Computed values

Compound; Symmetry; System; Theory; Remark; Average volume per atom [Å^3/atom]; measured
cubic ZrNiCuIn; F-43m; -; PBEsol; -; 15.5; -
tetragonal YSi2; -; (110) in-plane biaxial strain of -0.5%; SevenNet-l3i5 (machine-learned potential); -; 19.3; unstrained YSi2 (P6/mmm): volume = 17.71 Å³/atom (diffraction)
orthorhombic CoB; Pnma; -; mBEEF; -; 7.4; volume = 7.86 Å³/atom (diffraction)
MgIr2Pb2; Pmmn; -; PET-MAD-S 1.6 (machine-learned potential); -; 20.4; -
cubic BaCaTaNbO6; F-43m; -; r2SCAN+SOC; -; 13.3; -
Ca3SeO6; R-3; -; SevenNet-l3i5 (machine-learned potential); -; 12.8; -
orthorhombic Co5Pt4Ni; Pmmm; -; r2SCAN+rVV10; -; 12.7; -
bcc In; -; -; PET-OMat-S (machine-learned potential); -; 27.7; In (I4/mmm): volume = 26.14 Å³/atom (diffraction)
tetragonal V7Li; I4/mmm; -; PET-OMAD-S (machine-learned potential); -; 12.8; -
rhombohedral YNiAl4Ge2; R-3m; -; HSE06; -; 18.4; -
C4H7BrINS2; Cc; -1.5% uniaxial strain along [100]; r2SCAN+D3(BJ); -; 13.9; unstrained C4H7BrINS2 (Cc): volume = 14.56 Å³/atom (293 K, diffraction)
cubic Mg2C; Fm-3m; uniaxially strained by -2% along [111]; vdW-DF-cx; -; 13.8; -
cubic Lu3InC; Pm-3m; (110) in-plane biaxial strain of +1.6%; r2SCAN; -; 22.2; -
trigonal InGaNSb; P3m1; at a pressure of 3 GPa; r2SCAN; -; 19.7; -
matlockite-type CaFCl; -; (001) in-plane biaxial strain of -1.2%; PBEsol; -; 16.6; unstrained CaFCl (P4/nmm): volume = 17.23 Å³/atom (diffraction)
trigonal Ta2IrO6; P-3m1; -; SevenNet-l3i5 (machine-learned potential); -; 10.7; -
tetragonal Y6Ru4ZnCd; P4/mmm; at a pressure of 3 GPa; r2SCAN; -; 20.5; -
La2TaNbO8; Pnc2; at 12 GPa; PET-MAD-S 1.6 (machine-learned potential); -; 13.4; -
Mg2SiS4; P-3m1; +2% uniaxial strain along [11-20]; HSE06; -; 20.1; -
Ti3Pt3Ge2Si; Imm2; +1.6% biaxial strain in the (001) plane; r2SCAN; -; 17.5; -
tetragonal Sr2Zn4GeSi3; P-4m2; (001) in-plane biaxial strain of +1%; PBEsol; -; 19.2; -
S; I4/mmm; -; HSE06+D3(BJ); -; 21.1; S (Fddd): volume = 25.76 Å³/atom (298 K, diffraction)
monoclinic YBiCu2Te4; P2/m; -; AM05; -; 27.8; -
CrMoFe2As4; Pm; -; r2SCAN; -; 15.5; -
hexagonal Hf6HgBi2; P-62m; -; SevenNet-l3i5 (machine-learned potential); doubtful: it relaxed to a cell whose proportions differ from the given one's by over 8%; 22.8; -
LiNbO3-type MgTiO3; R3c; (0001) in-plane biaxial strain of -1%; rigid-ion Morse (force field); -; 10.2; unstrained MgTiO3 (R-3): volume = 10.25 Å³/atom (diffraction)
tetragonal GdVO4; P4/nbm; -; PET-OMat-S (machine-learned potential); -; 12.5; GdVO4 (I41/amd): volume = 13.86 Å³/atom (293 K, diffraction)
orthorhombic AlB2N2Sb; Imm2; -; r2SCAN; -; 15.8; -
orthorhombic CdHgZn2S4; Ama2; -; Stillinger-Weber (force field); -; 22.3; -
Rh8Au; I4/mmm; -; MACE-MPA-0 (machine-learned potential); -; 14.5; -
hexagonal La3CuGeS7; P63; -; HSE06; -; 22.8; volume = 22.41 Å³/atom (296 K, diffraction)
C10H10Br6IN2P; C2/m; -; r2SCAN+D4; -; 16.2; -